Computed values

With MS-PBEl, we obtain for Sc3AlC (space group P63/mmc, hexagonal) a calculated electronic band gap of 0.00 eV.
With OFR2, we obtain for Mo4WRu (space group P4/mmm, tetragonal) a calculated electronic band gap of 0.00 eV.
With HSE06+D3(BJ), we obtain for 2H-NbS2 (space group P63/mmc) (+2.4% biaxial strain in the (0001) plane, other dimensions held) a calculated electronic band gap of 0.00 eV. As measured, unstrained NbS2 (2H, P63/mmc) has a band gap of 0 eV (a metal, no gap).
Calculations on Fr4ZnP2 (space group R-3m, rhombohedral) with SCAN yield a calculated electronic band gap of 0.58 eV.
Calculations on Ni3Zn (space group P4/mmm) with LDA yield a calculated electronic band gap of 0.00 eV.
With HSE, we obtain for LaRuGe3 (space group I4mm, tetragonal) a calculated electronic band gap of 0.00 eV.
With HSE, we obtain for In5Ga2P7 (space group I-4m2) (on the lattice of In5Ga2As7) a calculated electronic band gap of 0.87 eV.
Calculations on Ac2O3 (space group P-3m1, trigonal) (4 GPa) with r2SCAN+rVV10 yield a calculated electronic band gap of 4.20 eV.
Calculations on TaTiRu3Co3 (space group P4mm) with rSCAN yield a calculated electronic band gap of 0.00 eV.
Calculations on RuPtAgAl3 (space group Amm2) (on the lattice of RuPtCuAl3) with r2SCAN+SOC yield a calculated electronic band gap of 0.00 eV.
Calculations on ZrS3 (space group P21/m, monoclinic) (under uniaxial strain of -2% in the [100] direction) with TASK yield a calculated electronic band gap of 1.88 eV. Experiment gives unstrained ZrS3 (P21/m) a band gap of 2.0 eV (roughly, at an unstated temperature).
Calculations on Na3AuSe2 (space group R-3c, rhombohedral) with HSE yield a calculated electronic band gap of 2.89 eV.